Simulation summary

Formula	Space group	expt.	Theory	Net moment [μB/atom]
TiGdO3	Pnma	saturation moment per atom = 1.216 μB (single crystal, 5 K, vibrating-sample magnetometry at 9 T)	r2SCAN+rVV10	1.20
Hf2ScN3	P-3m1	-	r2SCAN meta-GGA	0.00
Bi4Hg3Sb2	C2/c	-	r2SCAN meta-GGA	0.00
Ca7Sn16TcO32	Cm	-	r2SCAN meta-GGA	0.02
InAlTe2	I4/mcm	-	r2SCAN+rVV10	0.00
WO3	R3c	-	r2SCAN meta-GGA	0.00
ZrSiTe	P4/nmm	-	r2SCAN+rVV10	0.00
Ag8Hf3ZrP8O32	P-1	-	r2SCANh	0.00